Benchmark for Ba10Al3Ge7 (P63/mcm)

Volume. Calculations give 34.51 Å³/atom with DFT (r2SCAN). Experiment gives 33.89 Å³/atom (diffraction).

Density. Calculations give 4.72 g/cm³ with DFT (r2SCAN). In the lab it is 4.77 g/cm³ (direct density measurement).